| Compound | Space group | System | Theory | Remark | Result | expt. |
|---|---|---|---|---|---|---|
| tetragonal Hf₈In | I4/mmm, tetragonal | - | DFT-LDA | - | electronic DOS in a window of about ±0.4 eV centered on the Fermi energy 1.078 states/eV per atom | - |
| orthorhombic CaPd₃Au₂ | Cmmm, orthorhombic | - | r2SCAN meta-GGA | - | electronic DOS in a window of about ±0.4 eV centered on the Fermi energy 0.511 states/eV per atom | - |
| tetragonal MnIr₃ | P4/mmm, tetragonal | - | r2SCAN meta-GGA | not the ground state | electronic DOS in a window of about ±0.4 eV centered on the Fermi energy 0.932 states/eV per atom; max. atomic spin moment m_s 3.465 Bohr magnetons | - |
| tetragonal Ta₂CrRuN₂ | P4mm, tetragonal | - | DFT-LDA | - | electronic DOS in a window of about ±0.4 eV centered on the Fermi energy 0.790 states/eV per atom; energy relative to the composition-weighted average of TaCrN and TaRuN in their P4/nmm forms 10.59 meV/atom | - |
| Fe3Se4 | Fd-3m | at 5 GPa | r2SCAN meta-GGA | - | electronic DOS in a window of about ±0.4 eV centered on the Fermi energy 0.735 states/eV per atom; spin polarization ratio near the Fermi energy -7.43 %; max. atomic spin moment m_s 2.608 Bohr magnetons | Fe3Se4 (monoclinic Cr3S4 type, C2/m) at ambient pressure: ordered moment = 2.89 μB (powder, for Fe, 4.2 K, neutron diffraction) |
| V3Pd6Zn2Cd | Cmmm | - | HSE06 hybrid DFT | - | electronic DOS in a window of about ±0.4 eV centered on the Fermi energy 0.459 states/eV per atom; energy relative to the composition-weighted average of VPd₂Zn and VPd₂Cd in their P4/mmm forms 12.77 meV/atom | - |
| monoclinic WSe₃ | P2₁/c, monoclinic | - | r2SCAN meta-GGA | - | electronic DOS in a window of about ±0.4 eV centered on the Fermi energy 0.341 states/eV per atom | - |
| cubic PdInSn | F-43m, cubic | - | r2SCAN meta-GGA | - | electronic DOS in a window of about ±0.4 eV centered on the Fermi energy 0.354 states/eV per atom | - |
| tetragonal HfTi₅Fe₄Ni₂ | I4/mmm, tetragonal | - | r2SCAN meta-GGA | - | electronic DOS in a window of about ±0.4 eV centered on the Fermi energy 0.846 states/eV per atom; max. Γ phonon freq. (computed cell) 319.8 cm^-1; energy relative to the composition-weighted average of Hf₃Fe₂Ni and Ti₃Fe₂Ni in their P4/mmm forms 22.98 meV/atom | - |
| VCl3 | R-3c | - | r2SCAN meta-GGA | - | electronic DOS in a window of about ±0.4 eV centered on the Fermi energy 0.330 states/eV per atom; spin polarization ratio near the Fermi energy 100 %; max. atomic spin moment m_s 1.873 Bohr magnetons | - |
| Ca3AgIn2 | P4/mmm | - | HISS | - | electronic DOS in a window of about ±0.4 eV centered on the Fermi energy 0.427 states/eV per atom | - |
| tetragonal MnGaSn | I4mm, tetragonal | (001) biaxial strain, ε = +0.5% | DFT-LDA | - | electronic DOS in a window of about ±0.4 eV centered on the Fermi energy 0.774 states/eV per atom; max. atomic spin moment m_s 2.971 Bohr magnetons | - |
| trigonal Pt₅S₃Se₅Te₂ | P3m1, trigonal | at p = 2 GPa | optB88-vdW | - | electronic DOS in a window of about ±0.4 eV centered on the Fermi energy 0.292 states/eV per atom | - |
| tetragonal InGaSbAs | P4/nmm, tetragonal | - | OFR2 | doubtful | electronic DOS in a window of about ±0.4 eV centered on the Fermi energy 0.375 states/eV per atom | - |
| HfTa3Ga4Sb4 | I4mm | - | LDA (VWN) | - | electronic DOS in a window of about ±0.4 eV centered on the Fermi energy 0.536 states/eV per atom | - |
| orthorhombic Ge₂Si₅C | Amm2, orthorhombic | - | PBEsol+SOC | - | electronic DOS in a window of about ±0.4 eV centered on the Fermi energy 0.110 states/eV per atom | - |